Computed values

According to r²SCAN, a PdAl$_{3}$(1 0 0) slab [Pnma] (10.1 Å thin film) (remark: doubtful: the cells may differ in a second way, such as a distortion that only some of them made, so their differences needn't come from the stated change) has a surface energy of 1.40 J m⁻². At the GLLB-SC level, Mg$_{2}$GaBiN$_{4}$ [Pmc2$_{1}$] shows an effective mass of electrons of 0.14 m_0. According to GGA-PBEsol, a thin film exposing the (100) face of YMnSiN (thickness ≈ 7 Å, indices referred to the ordered cell) has an E$_{vac}$ − E$_{F}$ of 3.61 eV. At the r²SCAN level, InGa$_{3}$BP$_{5}$ [R3m] shows a harmonic average of the effective mass of holes over crystal directions of 0.278 m_0. When undoped Sb2S3 (antimonite, Pnma) is measured, the band gap is 1.7 eV. At the DD-r2SCANH level, W substituting for Sb (5-fold site) in stibnite Sb2S3 [Pnma] (1 in 16) (remark: doubtful) shows a calculated largest energy gap near the Fermi level of 0.750 eV. At the r2SCAN+SOC level, the As$_{Si}$ defect in Pt$_{5}$AgSi [P4/mmm] (on 1 of 4 sublattice sites) shows a N(E) within ~0.4 eV of E$_{F}$ of 0.676 states/eV per atom. At the r2SCAN+D4 level, the V$_{Se}^{0}$ defect in Bi$_{4}$SeS$_{2}$ [R$\bar{3}$m] (28-atom cell, chemical potentials of the pure elements) (remark: doubtful: it includes the strain energy of another functional's geometry) shows a formation energy E$_{f}$ of 2.43 eV. According to r²SCAN, the (10-10) surface of Ca3PdIn3Sn2 [P-62m] (13.1 Å film) (remark: doubtful) has a N(E) within ~0.2 eV of E$_{F}$ of 0.486 states/eV per atom. According to TASK, U2CrN3 [Immm] has a N(E) within ~0.4 eV of E$_{F}$ of 1.105 states/eV per atom, a spin polarization near the Fermi level of 65.71 % and a maximum spin magnetic moment on a single atom of 2.554 μ_B. Experimentally, undoped Lu2Si2O7 (C2/m) has an optical gap of 7.15 eV (10 K, exciton peak in synchrotron VUV luminescence excitation). At the HSE level, Sn substituting for Lu in Lu2Si2O7 [C2/m] (1 in 6) shows a calculated largest energy gap near the Fermi level of 2.934 eV, a calculated energy gap between occupied and unoccupied states of 1.294 eV, a total spin moment per cell of 1 μ_B and a maximum spin magnetic moment on a single atom of 0.258 μ_B. According to SevenNet-l3i5 (machine-learned potential), a Zr$_{2}$Pd$_{2}$AlSb(1 1 0) slab [I$\bar{4}$2d] (6.6 Å thin film) has a surface energy of 1.29 J m⁻². At the r²SCAN level, the W$_{Mo}$ defect in vanadyl molybdate [P4/n] (on 1 of 4 sublattice sites) (remark: doubtful) shows a substitution energy of -0.69 eV. At the r²SCAN level, the Re$_{W}$ defect in WMo$_{2}$Al [P4$_{2}$/mmc] (on 1 of 8 sublattice sites) shows an a-axis lattice constant of 4.929 Å, a lattice parameter c of 4.992 Å, an average nearest-neighbor distance at the 14-coordinate dopant site of 2.871 Å and a ΔV/V (per-atom volumes) of -0.308 %. At the r²SCAN level, FeZn [P4/mmm] shows a calculated VBM–CBM gap of 0.00 eV. At the LDA level, the Y$_{i}^{0}$ defect in BaYB$_{12}$ [Fm$\bar{3}$m] (56 atoms per supercell) shows a N(E) within ~0.4 eV of E$_{F}$ of 0.126 states/eV per atom. According to HSE06+D3, a two-dimensional structure of boron monoselenide [P$\bar{3}$m1] (layer number N = 1) has a conduction band minimum below the vacuum level of 2.39 eV. According to GGA-PBEsol, a thin film exposing the (100) face of NbNiAs (thickness ~9 Å, P replacing the outermost As atoms) has a calculated VBM–CBM gap of 0.00 eV. At the r2SCAN+rVV10 level, L21 TiFe$_{2}$Ga (remark: doubtful) shows a N(E) within ~0.4 eV of E$_{F}$ of 0.924 states/eV per atom, a spin polarization near the Fermi level of -47.93 % and a maximum spin magnetic moment on a single atom of 2.521 μ_B. At the optPBE-vdW level, a thin film exposing the (10$\bar{1}$0) face of La$_{3}$Bi$_{2}$Se (thickness: approx. 12 Å, indexing: ordered cell, substitution: As for outermost Bi) shows an E$_{vac}$ − E$_{F}$ of 3.33 eV. According to HISS, the W$_{Pt}$ defect in CuAu-I-type PtMn (on 1 of 16 sublattice sites) (remark: doubtful: the run may have ended in a false, metastable or unconverged electronic or spin state) has a N(E) within ~0.4 eV of E$_{F}$ of 0.290 states/eV per atom and a maximum spin magnetic moment on a single atom of 4.345 μ_B. According to HSE12, the Ti$_{Ta}$ defect (site 2 of 2) in HfTa$_{2}$NbC$_{4}$ [Pmm2] (on 1 of 8 sublattice sites) has a N(E) within ~0.4 eV of E$_{F}$ of 0.249 states/eV per atom. According to r²SCAN, a Mg$_{2}$Rh$_{2}$Zn(1 0 0) slab [P4/mbm] (12.9 Å thin film) has an E$_{vac}$ − E$_{F}$ of 3.88 eV. According to SevenNet-0 (machine-learned potential), the (10-11) surface of TiAl [R-3m] (10.0 Å film) has a surface energy of 1.25 J m⁻². According to r²SCAN, the Fe$_{Zr}^{0}$ defect (14-fold site) in Zr$_{6}$FeGa$_{2}$ [P$\bar{6}$2m] (27 atoms per supercell) has a N(E) within ~0.4 eV of E$_{F}$ of 0.947 states/eV per atom, a spin polarization near the Fermi level of -1.54 %, a total spin moment per cell of 3.045 μ_B and a maximum spin magnetic moment on a single atom of 2.938 μ_B.